DFT results

Q: What does GGA-PBE give for half-Heusler HfPtGe (space group F-43m, cubic)?
A: The elastic constant C44 is 77.52 GPa, the Poisson's ratio (Hill average) is 0.321, the longitudinal speed of sound in a polycrystal is 4.285 km/s, the transverse speed of sound in a polycrystal is 2.199 km/s and the elastic Debye temperature is 272.1 K.

Q: What does HSE06 give for TiTaO4 (space group P-421m) (-1.5% biaxial strain in the (001) plane)?
A: The calculated band gap is 1.8 eV.

Q: What does GGA-PBEsol give for GeSi5 (space group P3m1) (+1.5% biaxial strain in the (0001) plane)?
A: The lattice constant a is 3.926 Å, the lattice constant c is 9.408 Å, the density is 2.817 g/cm³, the mean distance to the nearest neighbour is 2.368 Å, the shortest distance from Ge to its first shell of neighbours is 2.403 Å and the longest distance from Ge to its first shell of neighbours is 2.404 Å.

Q: What does GGA-PBE give for ordered InGa0.5Al0.5O3 (space group P-6m2, hexagonal) (at 3 GPa)?
A: The lattice constant a is 3.311 Å, the lattice constant c is 12.05 Å, the density is 6.128 g/cm³, the mean distance to the nearest neighbour is 1.973 Å, the shortest distance from O to its first shell of neighbours is 1.877 Å and the longest distance from O to its first shell of neighbours is 2.196 Å.

Task: estimate the EAM (force field) result for FeNi2 (space group Fmmm, orthorhombic).
Answer: volume 10 Å³ per atom

Task: estimate the r²SCAN result for CaV4O8 (space group R-3m) (remark: doubtful: it includes the strain energy of another functional's geometry).
Answer: formation energy -2.7 eV per atom

Q: What does GGA-PBE give for bcc iron?
A: The elastic constant C12 is 154.7 GPa, the elastic constant C44 is 104.8 GPa, the largest spin moment on one atom is 2.234 μB, the Poisson's ratio (Hill average) is 0.310, the longitudinal speed of sound in a polycrystal is 6.204 km/s and the transverse speed of sound in a polycrystal is 3.256 km/s.
Experiment gives it a C12 of 141 GPa (α, bcc, single crystal, 298 K), a C44 of 118 GPa (single crystal, 300 K), an ordered moment of 2.18 μB (for Fe, spin moment, 3d plus 4s, neutron diffraction), a Poisson's ratio of 0.28 (welded), a longitudinal speed of sound of 5.85 km/s (293 K, isotropic solid) and a transverse speed of sound of 3224 m/s (293 K).

Task: estimate the GGA-PBEsol result for a sheet of ZrPtSe2Te2 (remark: doubtful).
Answer: ionization potential 4.7 eV

Q: What does MACE-MPA-0 (machine-learned potential) give for La2FeAlO6 (space group P4/mmm)?
A: The shear modulus (Hill average) is 103.1 GPa, the Young's modulus (Hill average) is 259.4 GPa, the elastic constant C11 is 307.2 GPa, the elastic constant C12 is 111.7 GPa, the elastic constant C13 is 116.7 GPa and the elastic constant C33 is 300.4 GPa.

Task: estimate the SevenNet-l3i5 (machine-learned potential) result for LuGa2AlO6 (space group R3, rhombohedral).
Answer: shear modulus (Hill average) 74.66 GPa, Young's modulus (Hill average) 196.3 GPa, elastic constant C11 315.6 GPa, elastic constant C12 154.7 GPa, elastic constant C13 102.1 GPa and elastic constant C33 261.6 GPa

Q: What does SCAN give for TiMoSi4 (space group Amm2, orthorhombic) (+2.4% biaxial strain in the (100) plane, other dimensions held)?
A: The density of states within about 0.2 eV of the Fermi level is 0.551 states/eV per atom.

Q: What does r²SCAN give for perovskite cesium cadmium fluoride?
A: The mean electron effective mass is 0.42 electron masses.

Task: estimate the LDA result for CdCuO2 (space group R3m).
Answer: density of states within about 0.2 eV of the Fermi level 0.721 states/eV per atom, mean Fermi velocity 2.155 10⁵ m/s and largest spin moment on one atom 0.000 μB

Q: What does r2SCAN+D3(BJ) give for copper(II) selenide (CuSe) (space group P6_3mc, hexagonal)?
A: The formation energy is -0.1 eV per atom.
As measured, CuSe (P63/mmc) has a formation enthalpy of -39.6 kJ/mol, or -0.205 eV per atom (at 298 K, by calorimetry).

Task: estimate the GGA-PBEsol result for an ultrathin sheet of ordered MoS1.5Te0.25Se0.25 (-1.5% biaxial strain in its plane) (remark: doubtful).
Answer: ionization potential 6.0 eV

Q: What does Stillinger-Weber (force field) give for Zn6S5Se (space group P3m1) (-0.75% biaxial strain in the (0001) plane)?
A: The energy relative to the unstrained cell is 0.841 meV/atom and the mean in-plane stress, positive in tension is -0.895 GPa.

Q: What does GGA-PBE give for FeNiB (space group Amm2) (+1.5% uniaxial strain along [001], other dimensions held)?
A: The mean distance to the nearest neighbour is 2.140 Å, the shortest distance from Fe to its first shell of neighbours is 2.157 Å and the longest distance from Fe to its first shell of neighbours is 2.716 Å.

Q: What does HSE06@PBE give for wurtzite zinc sulfide (-3% uniaxial strain along [11-20])?
A: The calculated smallest direct gap is 3.352 eV.
Measurements on unstrained ZnS (2H, P63mc) find a band gap of 3.91 eV (2 K, gap at Gamma).

Q: What does GGA-PBEsol give for Al3B5As8 (space group Pm, monoclinic)?
A: The volume is 16 Å³ per atom.

Task: estimate the GGA-PBEsol result for Ag3Zn3Ge2 (space group Pmm2, orthorhombic) (+2.4% biaxial strain in the (001) plane).
Answer: calculated band gap 0.0 eV

Task: estimate the LDA result for VW2MoS8 (space group P3m1, trigonal) (at 0.5 GPa).
Answer: density of states within about 0.4 eV of the Fermi level 0.208 states/eV per atom and largest spin moment on one atom 0.000 μB

Q: What does PBE+rVV10L give for Cd2TiSnO6 (space group R3, rhombohedral)?
A: The calculated band gap is 2.2 eV.

Task: estimate the MACE-MPA-0 (machine-learned potential) result for HgB2TiO6 (space group R-3, rhombohedral) (-0.75% biaxial strain in the (0001) plane).
Answer: energy relative to the unstrained cell 1.044 meV/atom and mean in-plane stress, positive in tension -2.050 GPa

Q: What does PET-OMat-S (machine-learned potential) give for HfNb2CN2 (space group P3m1) (+1% biaxial strain in the (11-20) plane)?
A: The volume is 12 Å³ per atom.

Task: estimate the LDA result for defect chalcopyrite cadmium indium telluride.
Answer: density 6.063 g/cm³, mean distance to the nearest neighbour 2.786 Å, lattice constant a 6.161 Å, lattice constant c 12.30 Å and mean distance from the In site to its 4 nearest neighbours 2.790 Å
Experiment gives CdIn2Te4 (I-4) a density of 5.88 g/cm³ (tetragonal) and a = 6.192, c = 12.38 Å (tetragonal).

Task: estimate the GGA-PBE result for Li4PdCdPb2 (space group R3m, rhombohedral).
Answer: formation energy -0.4 eV per atom

Task: estimate the GGA-PBE result for GeSb2Se4 (space group R-3m, rhombohedral) (+1.5% biaxial strain in the (0001) plane).
Answer: density of states within about 0.2 eV of the Fermi level 0.308 states/eV per atom

Q: What does PBE+D3(BJ) give for ordered In0.5Ga0.5P0.5Sb0.5 (space group P3m1, trigonal) (+2.4% biaxial strain in the (0001) plane)?
A: The energy relative to the unstrained cell is 11.45 meV/atom and the mean in-plane stress, positive in tension is 2.886 GPa.

Q: What does GGA-PBEsol give for magnesium oxide (MgO) (space group Fm-3m, cubic) (+3% biaxial strain in the (111) plane)?
A: The energy relative to the unstrained cell is 18.77 meV/atom and the mean in-plane stress, positive in tension is 10.51 GPa.

Q: What does GGA-PBE give for α-manganese telluride (-1% biaxial strain in the (0001) plane)?
A: The lattice constant a is 4.046 Å, the lattice constant c is 6.460 Å, the density is 6.619 g/cm³, the mean distance to the nearest neighbour is 2.840 Å, the shortest distance from Mn to its first shell of neighbours is 2.840 Å and the longest distance from Mn to its first shell of neighbours is 3.230 Å.
In experiments on unstrained MnTe (hexagonal alpha (NiAs type), P63/mmc), a = 4.148 Å (powder XRD refinement). In experiments on unstrained MnTe (α, NiAs type, P63/mmc), the density is 6.08 g/cm³ (293 K, X-ray unit cell volume).

Task: estimate the GGA-PBE result for CuAu-ordered Ga2SbAs (space group P-4m2) (+3.38% shear strain between [110] and [001]).
Answer: energy relative to the unstrained cell 3.812 meV/atom and shear stress 1.365 GPa

Task: estimate the GGA-PBEsol result for Mg2CrWO8 (space group Amm2, orthorhombic).
Answer: volume 13 Å³ per atom